{"formula": "Sn3Se4", "sg": "C2/m", "case": "-2% biaxial strain in the (001) plane", "xc": "r²SCAN", "volume [Å³/atom]": 27.5}
{"formula": "IrCo2PdSi4", "sg": "Pmmm", "xc": "r²SCAN", "volume [Å³/atom]": 12.1}
{"formula": "SrMgF4", "sg": "Cmcm", "xc": "r²SCAN", "volume [Å³/atom]": 13.4, "expt.": "SrMgF4 (P21): volume = 13.31 Å³/atom (298 K, diffraction)"}
{"formula": "Hg8Se3Te5", "sg": "P3m1", "xc": "SevenNet-0 (machine-learned potential)", "volume [Å³/atom]": 34.7}
{"formula": "ordered AlP0.2As0.8", "sg": "Imm2", "xc": "r²SCAN", "volume [Å³/atom]": 22.4}
{"formula": "ordered MgSe0.8Te0.2", "sg": "R3m", "xc": "GAM", "volume [Å³/atom]": 29.0}
{"formula": "TaCo2", "sg": "Fd-3m", "xc": "PET-OMat-S (machine-learned potential)", "volume [Å³/atom]": 12.6, "expt.": "volume = 12.59 Å³/atom (diffraction)"}
{"formula": "MoCo2Ti", "sg": "I4/mmm", "case": "at 10 GPa", "xc": "PET-MAD-S 1.6 (machine-learned potential)", "volume [Å³/atom]": 12.2}
{"formula": "ordered Zr2Al0.5In0.5", "sg": "Cm", "xc": "PET-OMat-S (machine-learned potential)", "volume [Å³/atom]": 21.6}
{"formula": "MnAu2Ag6", "sg": "P-1", "case": "+1% uniaxial strain along [100]", "xc": "PBEsol", "volume [Å³/atom]": 16.5}
{"formula": "Sr2Ca3Pt2", "sg": "C2/m", "xc": "PET-OMat-S (machine-learned potential)", "volume [Å³/atom]": 31.6}
{"formula": "Sn4S5Se2Te", "sg": "P3m1", "xc": "rev-vdW-DF2", "volume [Å³/atom]": 24.8}
{"formula": "AlGa3P2As2", "sg": "Cm", "case": "at 1 GPa", "xc": "SevenNet-0 (machine-learned potential)", "volume [Å³/atom]": 21.8}
{"formula": "AuZn2", "sg": "Immm", "xc": "PET-OMat-S (machine-learned potential)", "remark": "doubtful", "volume [Å³/atom]": 15.9}
{"formula": "Heusler ZrCo2Sn", "sg": "Fm-3m", "xc": "PBEsol", "volume [Å³/atom]": 14.9, "expt.": "volume = 15.13 Å³/atom (diffraction)"}
{"formula": "Hf3AuN", "sg": "Pm-3m", "case": "-2% biaxial strain in the (110) plane", "xc": "rVV10", "volume [Å³/atom]": 17.1}